Computed values

| compound | symmetry | system | functional | remark | result | expt. |
|---|---|---|---|---|---|---|
| orthorhombic TaNiC2 | Pnma | - | GGA-PBE | - | lattice constant a 7.961 Å; lattice constant b 2.630 Å; lattice constant c 7.383 Å | - |
| rhombohedral CoPdGe4 | R-3m | under an applied pressure of 10 GPa | r²SCAN | - | lattice constant a 3.935 Å; lattice constant c 20.38 Å; density 8.312 g/cm³; mean distance to the nearest neighbour 2.389 Å; mean distance from the Ge site to its first shell of neighbours 2.587 Å | - |
| hexagonal WAsBr | P-6m2 | under an applied pressure of 2 GPa | rev-vdW-DF2 | - | lattice constant a 3.128 Å; lattice constant c 13.59 Å; density 9.770 g/cm³; mean distance to the nearest neighbour 2.631 Å; shortest distance from W to its first shell of neighbours 2.602 Å; longest distance from W to its first shell of neighbours 2.659 Å | - |
| triclinic SrB2CrO6 | P-1 | - | PBE+U | - | lattice constant a 4.833 Å; lattice constant b 4.900 Å; lattice constant c 6.147 Å | - |
| La2LuTaO7 | Cmmm | - | r²SCAN | - | lattice constant a 7.451 Å; lattice constant b 10.99 Å; lattice constant c 3.908 Å; density 7.738 g/cm³; mean distance to the nearest neighbour 2.148 Å | - |
| BaPbZr2O6 | P4/mmm | at 3 GPa | GGA-PBEsol | - | lattice constant a 4.144 Å; lattice constant c 8.282 Å; density 7.274 g/cm³; mean distance to the nearest neighbour 2.238 Å; shortest distance from O to its first shell of neighbours 2.049 Å; longest distance from O to its first shell of neighbours 2.092 Å | - |
| tetragonal SnHfPb2O6 | P4/m | - | GGA-PBEsol | - | lattice constant a 5.716 Å; lattice constant c 4.161 Å; density 9.862 g/cm³; mean distance to the nearest neighbour 2.175 Å | - |
| trigonal GaBNAs | P3m1 | under an applied pressure of 1.5 GPa | rev-vdW-DF2 | - | lattice constant a 2.647 Å; lattice constant c 9.054 Å; density 5.122 g/cm³; mean distance to the nearest neighbour 2.088 Å; shortest distance from Ga to its first shell of neighbours 2.647 Å; longest distance from Ga to its first shell of neighbours 2.896 Å | - |
| GaInO3 II | - | - | GGA-PBEsol | - | lattice constant a 3.327 Å; lattice constant c 12.04 Å; density 6.688 g/cm³; mean distance to the nearest neighbour 1.990 Å | a = 3.31, c = 12.039 Å (database record of J. Inorg. Nucl. Chem. 30) |
| L10 MnNi | P4/mmm | at 3 GPa | GGA-PBE | doubtful: the run may have ended in a false, metastable or unconverged electronic or spin state | lattice constant a 2.524 Å; lattice constant c 3.588 Å; density 8.255 g/cm³; mean distance to the nearest neighbour 2.524 Å; shortest distance from Mn to its first shell of neighbours 2.524 Å; longest distance from Mn to its first shell of neighbours 2.531 Å | MnNi (P4/mmm) at ambient pressure: a = 2.61, c = 3.49 Å (diffraction) |
| orthorhombic IrRu2NbO8 | Imm2 | under an applied pressure of 10 GPa | r²SCAN | - | lattice constant a 6.369 Å; lattice constant b 6.484 Å; lattice constant c 6.108 Å; density 8.101 g/cm³; mean distance to the nearest neighbour 1.944 Å | - |
| Al2PAs | R3m | - | GGA-PBEsol | - | lattice constant a 3.942 Å; lattice constant c 19.32 Å; density 3.064 g/cm³; mean distance to the nearest neighbour 2.393 Å; shortest distance from As to its first shell of neighbours 2.433 Å; longest distance from As to its first shell of neighbours 2.456 Å | - |
| tetragonal YSi2NbO8 | I-4m2 | - | r²SCAN | - | lattice constant a 6.679 Å; lattice constant c 5.951 Å; density 4.579 g/cm³; mean distance to the nearest neighbour 1.717 Å | - |
| SrCaO2 | P-6m2 | +2% uniaxial strain along [1-100] | GGA-PBEsol | - | lattice constant a 3.457 Å; lattice constant c 5.976 Å; density 4.348 g/cm³; mean distance to the nearest neighbour 2.449 Å; shortest distance from Ca to its first shell of neighbours 2.427 Å; longest distance from Ca to its first shell of neighbours 2.477 Å | - |
| Sn2HfTiO6 | I4mm | - | GGA-PBEsol | - | lattice constant a 5.593 Å; lattice constant c 8.438 Å; density 7.043 g/cm³; mean distance to the nearest neighbour 2.011 Å | - |
| triclinic Cr2Sr3Ge4O14 | P1 | - | PBE+U | - | lattice constant a 4.922 Å; lattice constant b 8.532 Å; lattice constant c 8.630 Å | - |